How well do first-principles methods describe HoCuAs2 (P4/nmm)?

Volume
- experiment: 18.34 Å³/atom (diffraction)
- calculated, r²SCAN: 18.39 Å³/atom
- calculated, GGA-PBEsol: 17.9 Å³/atom
- calculated, MACE-MPA-0 (machine-learned potential): 18.76 Å³/atom

Lattice constant a
- experiment: 3.868 Å (diffraction)
- experiment: 3.861 Å (ZrCuSi2 type, 4.5 K, high-resolution neutron powder diffraction)
- calculated, GGA-PBEsol: 3.872 Å

Lattice constant c
- experiment: 9.804 Å (powder X-ray diffraction)
- experiment: 9.8 Å (ZrCuSi2 type, 4.5 K, high-resolution neutron powder diffraction)
- experiment: 9.804 Å (diffraction)
- calculated, GGA-PBEsol: 9.553 Å